Computed values

Compound & Space group & Case & experimental value & Theory & Result \\
\hline
Al₂B₆N₅P₃ & No. 156 & +2% axial strain in the [1-100] direction & - & r2SCAN & unit-cell parameter a 2.990 Å; cell length c 19.69 Å; crystal density 3.117 g cm⁻³; mean NN distance 1.702 Å; minimum first-shell distance around B 1.547 Å; maximum distance from B to its first-shell neighbors 1.963 Å \\
TaZr₅Ge₄ & No. 83 & +1% (001) biaxial strain & - & r2SCAN & unit-cell parameter a 7.154 Å; cell length c 3.741 Å; crystal density 8.045 g cm⁻³; mean NN distance 2.709 Å; minimum first-shell distance around Zr 2.744 Å; maximum distance from Zr to its first-shell neighbors 2.903 Å \\
AgBaPO₄ & No. 82 & - & - & HSE06 & unit-cell parameter a 5.790 Å; cell length c 8.010 Å; crystal density 4.208 g cm⁻³; mean NN distance 1.806 Å \\
Zn₂Ag₃F₇ & No. 139 & at 8 gigapascals & - & r2SCAN & unit-cell parameter a 3.893 Å; cell length c 19.44 Å; crystal density 6.618 g cm⁻³; mean NN distance 2.059 Å; minimum first-shell distance around Ag 2.203 Å; maximum distance from Ag to its first-shell neighbors 2.753 Å \\
Sr2SiCN4 & C2/m & -1.6% biaxial strain in the (001) plane & - & PBEsol & unit-cell parameter a 11.12 Å; lattice constant b 3.923 Å; cell length c 6.772 Å; crystal density 3.168 g cm⁻³; mean NN distance 1.702 Å; minimum first-shell distance around C 1.240 Å \\
dimanganese boride (Mn₂B) & No. 140 & - & a = 5.148, c = 4.208 Å (CuAl2 type, X-ray diffraction), density = 7.2 g/cm³ (CuAl2 type, directly measured, not X-ray, direct density measurement) & r2SCAN & unit-cell parameter a 5.022 Å; cell length c 4.071 Å; crystal density 7.808 g cm⁻³; mean NN distance 2.110 Å; minimum first-shell distance around Mn 2.147 Å; maximum distance from Mn to its first-shell neighbors 2.674 Å \\
C28H18N2O2 & P21/c & at 3 GPa & C28H18N2O2 (P21/c): a = 21.28, b = 7.011, c = 6.54 Å (single crystal, 271 K, single-crystal X-ray diffraction, on the paper's own axes) & r2SCAN+D3(BJ) & unit-cell parameter a 20.85 Å; lattice constant b 6.327 Å; cell length c 6.090 Å; crystal density 1.713 g cm⁻³; mean NN distance 1.146 Å; minimum first-shell distance around H 1.013 Å \\
NbTaZr & No. 156 & -3.6% (0001) biaxial strain & - & r2SCAN & unit-cell parameter a 4.584 Å; cell length c 3.117 Å; crystal density 10.69 g cm⁻³; mean NN distance 2.794 Å; minimum first-shell distance around Nb 2.767 Å; maximum distance from Nb to its first-shell neighbors 3.117 Å \\